Simulation summary

| formula | space group | case | method | remark | result | expt. |
|---|---|---|---|---|---|---|
| K₂O₆RuTa | Fm-3m | - | TM | not the ground state; doubtful: the cells may be in different spin or electronic states, so their differences needn't come from the stated change | DOS within ~0.2 eV of EF 0.327 states/eV per atom | - |
| Br₂INa | P6₃/mmc | - | HISS | without LO-TO splitting | highest optical phonon frequency at Γ 215 cm^-1 | - |
| Sn5Ge2Si3 | R3m | at 1 GPa | PET-MAD-S 1.6 (machine-learned potential) | - | average volume per atom 27.5 A^3/atom | - |
| TiNbGe | Pmm2 | - | GGA-PBEsol | - | bulk modulus B 164 GPa | - |
| InPd₂Pt | P4/mmm | - | r²SCAN | - | formation energy per atom -0.47 eV per atom | - |
| CdMgO₃Zn | P6₃mc | - | GGA-PBEsol | doubtful | static εr 9.8 | - |
| BaSnSrTe₃ | C2/m | - | HISS | - | calculated electronic band gap 2.11 eV | - |
| AsLaPRh₂ | I4mm | - | HSE | doubtful: it includes the strain energy of another functional's geometry | formation energy per atom -1.20 eV per atom | - |
| B₄InP₅ | Imm2 | - | SevenNet-0 (machine-learned potential) | - | formation energy per atom -0.22 eV per atom | - |
| Cs₂F₆NaTl | Fm-3m | - | HSE | - | lowest optical phonon frequency at Γ (imaginary shown as negative) 65.91 cm^-1 | - |
| Cd₂InO₈Sc₃ | R-3m | - | GGA-PBEsol | - | static εr 15.0 | - |
| Sc4Ga3N7 | Immm | - | GGA-PBEsol | - | hole effective mass (harmonic mean over directions) 0.501 mₑ; modulus of rigidity (Hill average) 114.0 GPa; Young's modulus (Voigt–Reuss–Hill average) 290.8 GPa; isotropic Poisson ratio (VRH) 0.275; polycrystalline P-wave velocity 8.152 km s⁻¹ | - |
| kesterite copper manganese tin sulfide | - | - | r²SCAN | not the ground state | magnetic moment per atom 0.62 Bohr magnetons per atom | Cu2MnSnS4 (I-42m): saturation moment per atom = 0.5875 μB (in a saturating field, 1.4 K, vibrating-sample magnetometry) |
| HfNSc₂ | Immm | (001) in-plane biaxial strain of +1.2% | r²SCAN | - | unit-cell edge length a 3.343 Å; b-axis lattice constant 4.431 Å; unit-cell parameter c 9.955 Å; mass density 6.360 g/cm³; avg. NN distance rNN 2.233 Å; shortest bond length from N to its first coordination sphere 2.216 Å | - |
| Ti2HgCl4 | C2/m | at 2 GPa | DFT-LDA | - | average volume per atom 20.8 A^3/atom | - |
| CdZn2As2 | R-3m | - | r²SCAN+rVV10+SOC | - | average volume per atom 21.4 A^3/atom | - |
| silicon disulfide | P4₂/nmc | - | MACE-MPA-0+D3(BJ) (machine-learned potential) | - | average volume per atom 20.4 A^3/atom | SiS2 (I-42d): volume = 21.34 Å³/atom (diffraction) |
| cubic Laves phase Cr₂Nb | - | -1.2% strain applied along the [110] axis | AM05 | - | calculated electronic band gap 0.00 eV | - |
| Ge₂SSn₂Te₃ | R3m | - | GGA-PBEsol | - | modulus of rigidity (Hill average) 27.18 GPa; Young's modulus (Voigt–Reuss–Hill average) 67.34 GPa; C11 91.81 GPa; C12 23.71 GPa; C13 28.46 GPa | - |
| Co₂Ga₃Ru | P4/mmm | - | r²SCAN | - | average volume per atom 12.2 A^3/atom | - |
| SnGeBi2Te5 | R3m | +2.4% uniaxial strain along [1-100] | r²SCAN+rVV10 | - | strain energy per atom 2.975 meV per atom; applied uniaxial stress (σ > 0 for tension) 1.196 GPa | - |
| Ni₄SnZr | F-43m | - | r²SCAN | - | electron-phonon resistivity at 300 K 69.7 μΩ·cm | - |
| Cu₂O₂Sn | C2/c | - | GGA-PBEsol | - | conduction-band effective mass 0.31 mₑ | - |
| O₄SbSc | P2/c | - | vdW-DF3-opt1 | doubtful | hole effective mass (harmonic mean over directions) 2.529 mₑ | - |
| CdPt₃ | Pm-3m | - | GGA-PBEsol | - | directionally averaged bare plasma frequency 6.320 eV; direction-averaged resistivity scaling figure of merit (ρ0λ) 6.670 10⁻¹⁶ Ω m² | - |
| S₂Se₂SnZr | Imm2 | - | PET-OMAD-S (machine-learned potential) | - | modulus of rigidity (Hill average) 21.59 GPa; Young's modulus (Voigt–Reuss–Hill average) 54.22 GPa; isotropic Poisson ratio (VRH) 0.256; polycrystalline P-wave velocity 3.663 km s⁻¹; S-wave velocity of the polycrystalline material 2.099 km s⁻¹; Debye temperature from elastic constants 239.3 K | - |
| Ti2Ge | Fmmm | - | mBEEF | - | DOS within ~0.4 eV of EF 0.888 states/eV per atom | - |
| AgBTi | Cmcm | +2.4% biaxial strain parallel to (100), zero out-of-plane strain | SCAN | - | DOS within ~0.2 eV of EF 0.434 states/eV per atom | - |
| YNiB2 | Amm2 | at 2 GPa | r²SCAN | - | average volume per atom 13.4 A^3/atom | - |
| AuBaP | P6₃/mmc | - | GGA-PBEsol | doubtful | electron-phonon resistivity at 300 K 64.9 μΩ·cm | - |
| BaCaSn₂Zn₂ | P-3m1 | - | r²SCAN | - | lowest optical phonon frequency at Γ (imaginary shown as negative) 42.62 cm^-1 | - |
| S₅SeW₂Zr | Cm | - | r²SCAN+rVV10 | - | lowest optical phonon frequency at Γ (imaginary shown as negative) 58.52 cm^-1 | - |